First-principles data

crystal  symmetry  system  experiment  theory  remark  result
Zn2InGaAl2Sn2N8  No. 7  vacancy on the N sublattice (V_N)  -  a hydrogen-like model (on r²SCAN+rVV10's band mass)  a hydrogen-like estimate  donor level below the CBM (DD-RSH-CAM) 0.02 eV
K4Ta2Se9  No. 2  neutral vacancy on the Ta sublattice (V_Ta), Ta-rich regime  -  r²SCAN  -  formation enthalpy 4.21 eV
CrCl2  No. 12  -  CrCl2 (orthorhombic, Pnnm): density = 2.878 g/cm³  r²SCAN+U+rVV10  -  calculated density 3.01 g/cm^3; formation energy with respect to competing phases -79 meV per atom
Cu3Si4O10(OH)2  P-1  -  -  r²SCAN+U+rVV10  -  shear modulus G 29 GPa; elastic modulus (E) 73 GPa
La4CuAu2As8  No. 8  -  -  r²SCAN  -  formation energy -0.98 eV per atom
Rb2Zn3Sn2S8  No. 21  -  -  r²SCAN  -  calculated density 3.93 g/cm^3; formation energy with respect to competing phases 52 meV per atom; E_coh 3.30 eV per atom
Sr5Cu12ZrSi6Se24  C2  -  -  r²SCANh  the magnetic order is undecided  maximum local magnetic moment 1.08 Bohr magnetons; magnetisation μ0M 0.02 T
SrLa2O3S  No. 160  -  -  r²SCAN  -  formation energy -3.29 eV per atom
Hf4AsN4Te  No. 10  -  -  r²SCAN  -  formation energy -1.58 eV per atom
ordered In0.25Ga0.75Sb  No. 215  -  -  r²SCAN+rVV10  -  formation energy -0.19 eV per atom
ScGaTe3  No. 62  -  -  r²SCAN  -  shear modulus G 15 GPa; elastic modulus (E) 37 GPa
ScIn(BO3)2  No. 148  -  -  HSE06  -  theoretical Eg (direct) 6.29 eV
ordered Sr0.75Ca0.25O  No. 221  -  -  r²SCAN+rVV10  -  volume 16.2 Å³/atom
RbReO4  No. 60  -  -  r²SCAN  -  volume 20.0 Å³/atom
Ti2Nb4N3Cl5F  No. 7  -  -  r²SCAN+D4  -  formation energy -1.70 eV per atom
V2Re  No. 139  -  -  LDA  -  magnetic moment per atom 0.00 Bohr magnetons per atom
Sr2YGa2S6F  No. 113  -  -  r²SCAN+rVV10  -  magnetic moment per atom 0.00 Bohr magnetons per atom
Hf8ON2  No. 12  (111) facet  -  r²SCAN  -  work function 3.32 eV
SrLaAlSiO6  No. 216  (110) facet  -  r²SCAN  -  surface energy γ 1.55 J m⁻²
BaSrTi2O6  No. 225  (210) facet  -  r²SCAN  -  surface energy γ 1.36 J m⁻²
LuSc22MoSe24S24  No. 1  -  -  r²SCAN  -  calculated density 4.21 g/cm^3
InGaTa4Te4  No. 12  -  -  r²SCAN  -  weighted surface energy of the Wulff shape 0.13 J m⁻²; Wulff area ratio A_{hkl}/A_total for the dominant form 50 %; equilibrium crystal shape (ECS) flatness 1.63; elongation of the equilibrium crystal shape 8.56; Wulff shape sphericity Ψ 0.54; formation energy of a 5 nm nanoparticle -0.332 eV per atom
tetragonal SrSnO3  No. 140  -  SrSnO3 (Pnma): volume = 13.07 Å³/atom (diffraction)  r²SCANh  -  volume 13.1 Å³/atom
KLu2Te4  No. 166  -  -  r²SCAN  -  formation energy -1.35 eV per atom
CaPbS2  No. 227  -  -  r²SCAN+rVV10  -  shear modulus G 36 GPa; elastic modulus (E) 91 GPa
Ta3Ni4Pt2  No. 139  -  -  r²SCAN  -  compression modulus 241 GPa
Rb6ZnAs2Te  R-3m  (0001) surface  -  band alignment in G0W0 (on r²SCAN's bands)  -  G0W0 ionization potential 3.32 eV; EA (G0W0, most stable surface) 1.29 eV
V3Ru  No. 225  (111) facet  -  r²SCAN  -  work function 3.70 eV
ScHfTaO6  No. 60  -  -  HSE06, of the electrons alone, at long wavelengths  -  refractive index (RI) 2.065; birefringence Δn 0.069
ZrGeTe  No. 129  treated as non-magnetic  -  r²SCAN+rVV10  -  formation energy -0.92 eV per atom
RbKSi2  P-42c  -  -  DD-r²SCANH with spin-orbit coupling  -  theoretical band gap Eg 2.37 eV
Ta6Ni16Ge3Si4  No. 139  -  -  r²SCAN  -  shear modulus G 118 GPa; elastic modulus (E) 304 GPa